cubic In₂MnZnF₆ in Fm-3m, cubic (-3% [110] uniaxial strain, lateral dimensions fixed) was studied in PBEsol+U, where its largest spin moment on one atom equals 4.205 μB, its energy relative to the unstrained cell equals 5.243 meV/atom and its uniaxial stress, positive in tension equals -3.611 GPa.
trigonal VSe₂ in P-3m1, trigonal (spin-polarized, FM) was studied in HSE06+D3(BJ), where its largest spin moment on one atom equals 1.556 μB.
Within HSE12, CeSF in P63/mmc is found to have a largest spin moment on one atom of 0.974 μB.
C6H14Cl4CoSb2 in P21/c was studied in r²SCAN+rVV10, where its largest spin moment on one atom equals 2.540 μB.
Within TASK, orthorhombic LaFeO₃ in Imma, orthorhombic is found to have a largest spin moment on one atom of 4.114 μB. Experiment gives LaFeO3 (Pnma) an ordered moment of 4.65 μB (for Fe, 43 K, neutron powder diffraction).
monoclinic ScMnCl₅ in C2/c, monoclinic (uudd state) was studied in DFT-HSE06, where its largest spin moment on one atom equals 4.286 μB and its energy relative to the parallel start equals -1.034 meV per Mn atom.
Within r²SCAN+rVV10+SOC, C5H10N2NiO8 in P-1 (at 4 GPa) is found to have a largest spin moment on one atom of 1.684 μB and a largest orbital moment on one atom, in size of 0.078 μB.
Within r²SCAN+SOC, Sr2FeTaO6 in Fm-3m is found to have a largest spin moment on one atom of 4.139 μB and a largest orbital moment on one atom, in size of 0.013 μB.